Computed values

At the WC level, the barium cobalt osmium oxide Ba2CoOsO6 in P4/mmm (P4/mmm order with 33% unlike pairs) (remark: doubtful: it includes the strain energy of another functional's geometry) shows an energy relative to the Fm-3m order of 35.26 meV/atom.

At the SCAN level, Ge2Ga2S5 in P-3m1 (-3.6% biaxial strain in the (0001) plane) shows a density of states within about 0.2 eV of the Fermi level of 0.137 states/eV per atom.

According to WC, the strontium hafnium titanium oxide Sr2HfTiO6 in P4/mmm (at 7.5 GPa) has a volume of 12 Å³ per atom.

At the HSE level, the strontium lanthanum tantalum oxide Sr2LaTaO6 in C2/m shows a lattice constant a of 10.20 Å, a lattice constant b of 5.976 Å, a lattice constant c of 6.001 Å, a density of 6.480 g/cm³, a mean distance to the nearest neighbour of 2.138 Å and a β of the conventional cell of 124.1 °.

At the GGA-PBEsol level, the uranium copper arsenide UCuAs2 in P4/nmm (+0.5% biaxial strain in the (001) plane) shows a net magnetic moment of 0.5 μB per atom. Measurements on unstrained UCuAs2 (P4/nmm) find a saturation moment per atom of 0.3175 μB (single crystal, magnetisation).

According to MACE-MPA-0 (machine-learned potential), BaPbHf2O6 in Pmm2 (+2.25% shear strain between [001] and [010]) has an energy relative to the unstrained cell of 1.751 meV/atom and a shear stress of 1.686 GPa.

According to TM, the Ir-Co-Cu-Al compound IrCo2Cu2Al5 in C2/m (remark: doubtful: it includes the strain energy of another functional's geometry) has a formation energy of -0.4 eV per atom.

According to r²SCAN, CoPt3Al12 in P4/mmm (-0.75% biaxial strain in the (001) plane) has a volume of 14 Å³ per atom.

According to PET-OMat-S (machine-learned potential), the hafnium tin oxide Hf2SnO in Fdd2 (at 4 GPa) has a volume of 18 Å³ per atom.

According to MACE-MPA-0 (machine-learned potential), the barium gold nitride Ba2AuN in R-3m has a shear modulus (Hill average) of 15.44 GPa, a Young's modulus (Hill average) of 40.58 GPa, an elastic constant C11 of 56.50 GPa, an elastic constant C12 of 26.78 GPa, an elastic constant C13 of 25.31 GPa and an elastic constant C33 of 59.05 GPa.

At the SevenNet-0+D3(BJ) (machine-learned potential) level, In5Al2P5As2 in Imm2 shows a volume of 25 Å³ per atom.

At the r²SCAN level, the Ta-Nb-W-Ag compound Ta3NbW2Ag2 in Pmm2 (at 3 GPa) shows a volume of 17 Å³ per atom.

According to GGA-PBEsol, the copper beryllium selenide CuBeSe2 in I-42d (+1% uniaxial strain along [110]) has a computed band gap of 0.0 eV.

At the r2SCAN+D3(BJ) level, CuSiO3 in Pmma (-2.4% biaxial strain in the (001) plane, other dimensions held) (remark: not the ground state) shows a net magnetic moment of 0.2 μB per atom.

At the GGA-PBEsol level, FeCo2Ga in Fm-3m (-1.6% biaxial strain in the (001) plane) shows a net magnetic moment of 1.2 μB per atom. As measured, unstrained FeCo2Ga (Fm-3m) has a saturation moment per atom of 1.292 μB.

At the SevenNet-l3i5 (machine-learned potential) level, CaZrPb2O6 in F-43m shows a lowest optical phonon at the zone centre (negative if imaginary) of -210.8 cm⁻¹.

At the HSE06+D3 level, C20H17N3O3 in P1 (remark: doubtful) shows a mean electron effective mass of 4.19 electron masses.

According to rVV10+SOC, ErSBr in Pmmn has a computed band gap of 0.2 eV.

According to r²SCAN, the mercury selenide HgSe in I4/mmm (remark: doubtful: it relaxed to a cell whose proportions differ from the given one's by over 8%) has a formation energy of 0.0 eV per atom. In experiments on HgSe (F-43m), the formation enthalpy is -10.4 kcal/mol (298 K).

According to GGA-PBEsol, ZrV2Te4 in C2/m (on the lattice of TiV2Te4) has a density of states within about 0.2 eV of the Fermi level of 0.666 states/eV per atom, a spin polarisation near the Fermi level of 6.79 % and a largest spin moment on one atom of 1.187 μB.

According to r²SCAN, Fe in Fm-3m (spins up-up-down-down) has a density of states within about 0.4 eV of the Fermi level of 1.116 states/eV per atom and a largest spin moment on one atom of 2.481 μB. In experiments on Fe (γ (fcc)), the ordered moment is 0.7 μB (for Fe, precipitates in fcc copper, 1.5-4.6 K, neutron diffraction).

According to GGA-PBEsol, SrCa3Hf4Sb8 in R-3m has a density of states within about 0.4 eV of the Fermi level of 0.258 states/eV per atom.

At the LDA level, C7H4Cl2O in P21 shows a computed band gap of 2.5 eV.

According to r²SCAN, Pb3HgS3Se in R3m has a hole mass (harmonic mean over directions) of 0.580 m_e.

According to AM05, the technetium platinum oxide TcPt3O6 in Cmmm (+3% biaxial strain in the (010) plane, other dimensions held) (remark: doubtful: the result may owe much to the strain of another method's geometry) has a density of states within about 0.2 eV of the Fermi level of 0.477 states/eV per atom.

At the SevenNet-l3i5 (machine-learned potential) level, the lanthanum gold gallium oxide LaAu2GaO4 in C2/m shows a bulk modulus of 100 GPa.

According to TASK, β-As2Te3 (+2.25% biaxial strain in the (0001) plane) has a computed band gap of 0.2 eV. As measured, unstrained As2Te3 (monoclinic, C2/m) has a band gap of 1.0 eV (0 K).

At the HSE06+D3(BJ) level, HfZrSnS3Se3 in Cm (remark: doubtful) shows an extinction coefficient at 589 nm of 0.450.

According to LDA, Ga2Se2Te in I41md (+1.5% biaxial strain in the (001) plane) has a volume of 28 Å³ per atom. When unstrained Ga2Se2Te (I41md) is measured, the volume is 28.26 Å³/atom (diffraction).

At the MGGAC level, Ta2CrGe3C6 in P3m1 (on the lattice of Ta2TiGe3C6) shows a net magnetic moment of 0.2 μB per atom.

According to r²SCAN, the cesium sodium titanium chloride Cs2NaTiCl6 in Fm-3m (at 3 GPa) has a spin polarisation near the Fermi level of 100 % and a largest spin moment on one atom of 0.865 μB.

At the PET-OMat-S (machine-learned potential) level, the Nb-Cu-Al compound Nb2Cu5Al in Pmmm shows a lowest optical phonon at the zone centre (negative if imaginary) of 44.18 cm⁻¹.